DFT results

[LAK] AlB₂In₃N₆ (space group Cm): volume = 11.5 Å³/atom
[PET-MAD-S 1.6 (machine-learned potential)] AgCuLi₄P₂ (space group R3m): bulk modulus = 64 GPa
[optB88-vdW] CrNbS4 (space group P-6m2), +2.4% biaxial strain in the (0001) plane (remark: doubtful): density of states within about 0.2 eV of the Fermi level = 0.647 states/eV per atom
[HSEsol] hexagonal tungsten disilicide, +0.8% equibiaxial strain in (0001): calculated band gap = 0.45 eV; vs lab value: WSi2 (hexagonal, P6222): band gap 0.4 eV (film, from temperature dependence of resistivity, resistivity versus temperature)
[GW (G0W0 from LDA)] SnBr₄ (tin(IV) bromide) (space group P4̄3m): calculated band gap = 3.93 eV
[DFT (PBEsol)] Mg5Cd2O7 (space group C2/m), -1% biaxial strain in the (001) plane: energy relative to the unstrained cell = 1.951 meV/atom, mean in-plane stress, positive in tension = -3.058 GPa
[r2SCAN+D4] rhombohedral lanthanum gallate (space group R3̄c), ε_[0001] = -0.75%, uniaxial: volume = 11.7 Å³/atom; vs lab value: unstrained LaGaO3 (R-3c): volume 11.91 Å³/atom (diffraction)
[DFT (PBEsol)] SSeSn, free-standing 2D crystal, lattice fixed to that of TiSSe (remark: doubtful): ionization energy = 5.00 eV
[PBE+U] Au₂GaGd₂Sb (space group P6̄m2): density of states at the Fermi level = 0.551 states/eV per atom, largest spin moment on one atom = 6.947 μB
[revTPSS] Zr3Mn3Sn2 (space group P-6m2) (remark: doubtful: it includes the strain energy of another functional's geometry): formation energy = -0.09 eV/atom
[PBE+U+D3(BJ)] beta-copper pyrophosphate (remark: not the ground state): net magnetic moment = 0.18 μB/atom
[vdW-DF-cx] InSbSeTe2, sheet: calculated smallest direct gap = 0.937 eV
[PBE0@PBE] SnGeO3 (space group C2/m), -0.75% biaxial strain in the (001) plane: calculated band gap = 1.87 eV
[PET-OMat-S (machine-learned potential)] CsLiCu2I6 (space group I-4m2), at 1.5 GPa: volume = 34.4 Å³/atom
[MACE-MPA-0 (machine-learned potential)] CaNb₂O₆Pb (space group P4/mmm): bulk modulus = 171 GPa
[PET-OMat-S (machine-learned potential)] MnZn3 (space group P4/mmm), +0.8% biaxial strain in the (001) plane (remark: doubtful): energy relative to the unstrained cell = 0.911 meV/atom, mean in-plane stress, positive in tension = 1.338 GPa